DFT results

| Compound | Space group | Functional | Modulus of elasticity in shear [GPa] | Young's modulus [GPa] | lab value |
|---|---|---|---|---|---|
| Sn4Pa | P4/mmm, no. 123 | PBEsol | 31 | 83 | - |
| CFC-13 | R3m, no. 160 | r2SCAN+rVV10 | 5 | 12 | - |
| magnesium silicon nitride | Pmc21, no. 26 | r2SCAN | 97 | 247 | MgSiN2 (Pna21): shear modulus 113 GPa (powder), Young's modulus 281 GPa (ceramic) |
| zinc orthotellurate | R-3, no. 148 | r2SCAN | 39 | 107 | - |